First-principles data

Li2CoSnS4 (I-42m) / r²SCAN+rVV10 / volume per atom 20.6 Å³ per atom; vs experimental value: Li2CoSnS4 (Pc): volume 21.15 Å³/atom (296 K, diffraction)
orthorhombic Sn2GeSiO8 (No. 65) / DFT (PBEsol) / volume per atom 10.3 Å³ per atom